Compound	Symmetry	System	Theory	Volume per atom [Å³/atom]	experimental value
RbBaBi₆	Fm3̄m	-	r2SCAN+rVV10	33	-
Ta₂Os₃In	P3̄m1	-	DFT-r2SCAN	16	-
NiFeSe₄	P2/m	-	DFT-r2SCAN	18	-
PbMgCd₄O₂(OH)₆F₄	Pm	-	r2SCAN+rVV10	11	-
Ag₂TiNbS₄	P2₁/c	-	r2SCAN+rVV10	19	-
CuTiO2(SeO3)	P21/c	-	r2SCAN+rVV10	12	-
YVO3	Pnma	-	DFT-r2SCAN	11	volume 11.14 Å³/atom (diffraction)
TiIrCu₂	Pnma	-	DFT-r2SCAN	13	-
beta-BiFeO₃	Pnma	-	DFT-HSE06	12	BiFeO3 (R3c): volume 12.40 Å³/atom (10 K, diffraction)
MoB₄	P6₃/mmc	-	DFT-r2SCAN	8	-
gamma-Sn₃N₄	-	-	DFT-r2SCAN	13	-
ordered Cd₀.₅Zn₀.₅Te	I4̄2d	-	r2SCAN+rVV10	31	-
RhSiSe₃Cl	P3m1	-	r2SCAN+rVV10	21	-
Ba₅Ti₈ReO₂₃	P1	-	r2SCAN+U	12	-
SrNbO₂	P1̄	-	DFT-r2SCAN	16	-
Sr₃RhO₅	C2/c	-	DFT-r2SCAN	14	-
CuCdAlTe₃	P222	no spin	r2SCAN+rVV10	29	-
Cu₂PtSi	P2₁/m	-	DFT-r2SCAN	13	-
Sc2InN3	Amm2	-	DFT-r2SCAN	13	-
YAu4P2F	Pmmn	-	r2SCAN+rVV10	21	-
SnVO₂	P3̄	-	r2SCAN+U+rVV10	17	-
Fe7Co2Be3	Immm	-	DFT-r2SCAN	11	-
Ti₃MnO	Pm3̄m	-	DFT-r2SCAN	14	-
BaCuGaP₂	Cmc2₁	-	DFT-HSE06	21	-
1T-TaS2	P-3m1	no spin	r2SCAN+rVV10	19	TaS2 (Fmm2): volume 35.06 Å³/atom (diffraction)
RuIrSe₄	Pnma	-	r2SCAN+rVV10	19	-
Ni₂Sb₂Se₅	C2/m	-	r2SCAN+rVV10	22	-
CsAl(PO₄)F	P3	-	HSEsol	18	-
SrCa₂LaMnFeNb₂O₁₂	Cc	-	r2SCANh	12	-
ZrGe₂N₄	P2₁/m	-	DFT-r2SCAN	13	-
Th₃BiSb₃	R3c	-	r2SCAN+rVV10	30	-
ZnGe₂P₂	P1	-	r2SCAN+rVV10	20	-